Calculated properties

AlGa3N2As2 (Cmm2), -1% biaxial strain in the (001) plane by DFT-PBEsol -> lattice constant a 7.042 Å, lattice constant b 7.117 Å, lattice constant c 5.136 Å, density 5.342 g/cm³, mean distance to the nearest neighbour 2.094 Å, shortest distance from N to its first shell of neighbours 1.950 Å
ordered Ge0.75Sn0.25 (R3m) by DFT-PBE -> lattice constant a 4.237 Å, lattice constant c 20.80 Å, density 5.184 g/cm³, mean distance to the nearest neighbour 2.548 Å, shortest distance from Ge to its first shell of neighbours 2.495 Å, longest distance from Ge to its first shell of neighbours 2.687 Å
SnAlPr (I4_1md), +1.5% biaxial strain in the (001) plane by DFT-PBE -> lattice constant a 4.527 Å, lattice constant c 15.83 Å, density 5.867 g/cm³, mean distance to the nearest neighbour 2.896 Å, shortest distance from Al to its first shell of neighbours 2.616 Å, longest distance from Al to its first shell of neighbours 2.632 Å
perovskite lutetium chromite by PBE+U -> lattice constant a 5.542 Å, lattice constant b 7.574 Å, lattice constant c 5.213 Å [measured: a = 5.502, b = 7.481, c = 5.179 Å (orthorhombic perovskite (GdFeO3 type), 295 K, Pnma setting, neutron powder diffraction, on the paper's own axes)]